Computed values

Calculations on PdNiSi2 in P2_1/m with DFT-PBEsol yield a lowest optical-branch frequency at the BZ center (negative for an imaginary mode) of 128.6 cm-1.
With DFT (LDA), we obtain for In substituting for Mo in 2H-MoSe2 in P63/mmc (1 in 8) (remark: doubtful: it includes the strain energy of another functional's geometry) a ΔE_sub of 4.73 eV.
With PW91, we obtain for neutral antisite arsenic on the indium sublattice (AsIn) in InAlPAs in Pmm2 (32-atom cell, from the pure elements) (remark: doubtful: it includes the strain energy of another functional's geometry) a defect formation enthalpy ΔHf of 1.65 eV.
Calculations on Cd5SSe2Te2 in R3m with DFT-PBE yield a unit-cell parameter a of 4.466 Å and a c-axis lattice parameter of 54.75 Å.
Calculations on Si substituting for Al (site 2 of 4) in InGaAl2N4 in Cm (1 in 8) with SevenNet-l3i5+D3(BJ) (machine-learned potential) yield a ΔE_sub of 0.90 eV.
With DFT-PBEsol, we obtain for the (11-20) surface of In2GaAl2As5 in R3m (8.3 Å film) an ionization energy of 5.12 eV.
With DFT-PBEsol, we obtain for Te11Se in C2 a V/N of 31.1 Å³/atom.
Calculations on the (110) surface of AgCu2Al3 in P2/m (4.8 Å film) with PET-OMAD-S (machine-learned potential) yield an E_surf of 0.94 J/m².
Calculations on the (11-20) surface of NiSnSb2 in R3m (6.3 Å film) with DFT-PBE yield an E_surf of 0.33 J/m².
Calculations on FePd in P63/mmc with DFT-PBEsol yield a unit-cell parameter a of 2.673 Å, a c-axis lattice parameter of 8.560 Å, a calculated density of 10.17 g cm⁻³, an average nearest-neighbor distance of 2.638 Å and a min. internuclear distance of 2.638 Å.
Calculations on Ca2HfGeO6 in Fm-3m with DFT-PBEsol yield a calculated density of 6.022 g cm⁻³, an average nearest-neighbor distance of 2.061 Å, a unit-cell parameter a of 7.782 Å and an average nearest-neighbor distance around Ca (CN = 12) of 2.752 Å.
With DFT-r2SCAN, we obtain for a chlorine-on-sulfur substitution (ClS) (next to 4 Cd) in Cd5ZnS3Se3 in P3m1 (1 in 9) a unit-cell parameter a of 4.207 Å, a c-axis lattice parameter of 20.83 Å, a doped-site bond distance d_avg, averaged over the 4 nearest neighbours of 2.781 Å and a relative change in volume per atom of 1.739 %.
With optB88-vdW, we obtain for NbMoSe4 in P-3m1 (remark: doubtful) a D(E) averaged from about 0.4 eV below to about 0.4 eV above EF of 0.389 states/eV per atom.
Calculations on the (110) surface of Ga2SbBi in I-42d (8.9 Å film) with DFT-PBEsol yield an ionization energy of 4.32 eV.
Calculations on the (001) surface of YN in Fm-3m (7.2 Å film) with DFT-PBEsol yield an ionization energy of 3.17 eV.
Calculations on the (101) surface of D0c Pt3Al (8.9 Å film) with DFT-PBEsol yield a D(E) averaged from about 0.2 eV below to about 0.2 eV above EF of 0.872 states/eV per atom.
With PET-OMat-S (machine-learned potential), we obtain for a neutral Ti-on-Al antisite (13-fold site) in Ti6Ir7Al16 in Fm-3m (29-atom cell, from the pure elements) a defect formation enthalpy ΔHf of -0.13 eV.
Calculations on K12C2TeSe in P2/m with MACE-MPA-0 (machine-learned potential) yield a Hill-averaged shear modulus GH of 3.22 GPa, a Young's modulus (Voigt–Reuss–Hill average) of 8.71 GPa, a maximum phonon frequency at Γ (simulation cell) of 262.5 cm-1, an enthalpy of mixing ΔH_mix from the R-3m end members K6CSe and K6CTe of -0.760 meV atom⁻¹, a ν_VRH of 0.353 and a longitudinal sound speed in the polycrystalline material of 3.073 km s⁻¹.
Calculations on a (100) slab of IrCo2Ni (about 10 Å thick ({100} on the underlying tetragonal axes), with Pt for the outermost Co) with DFT-r2SCAN yield a magnetic moment per atom of 1.25 Bohr magnetons per atom.
Calculations on the (010) surface of beta-BiF3 (3.6 Å film) with HSE06@PBE yield an electron affinity of 3.63 eV.
Calculations on Ti2CuAl in Pmmm with DFT-PBEsol yield a D(E) averaged from about 0.2 eV below to about 0.2 eV above EF of 0.963 states/eV per atom, a Fermi-surface average of vF of 3.160 10⁵ m/s, a Hill-averaged shear modulus GH of 56.44 GPa, a Young's modulus (Voigt–Reuss–Hill average) of 147.6 GPa, a ν_VRH of 0.308 and a longitudinal sound speed in the polycrystalline material of 6.217 km s⁻¹.
Calculations on a nitrogen-on-carbon substitution (NC) (site 1 of 4) in GeSi4C4Sn in P3m1 (1 in 12) with DFT-PBE yield a unit-cell parameter a of 3.303 Å, a c-axis lattice parameter of 14.12 Å, a doped-site bond distance d_avg, averaged over the 4 nearest neighbours of 2.003 Å and a relative change in volume per atom of -0.186 %.
With DFT-PBE, we obtain for Au3In in Pmmn (remark: doubtful: it includes the strain energy of another functional's geometry) a ΔEf of -0.08 eV atom⁻¹.
Calculations on LiH2N in Fddd with revPBE+D3(BJ) yield a V/N of 7.2 Å³/atom. Experimentally, LiH2N (I-4) has a volume of 8.15 Å³/atom (diffraction).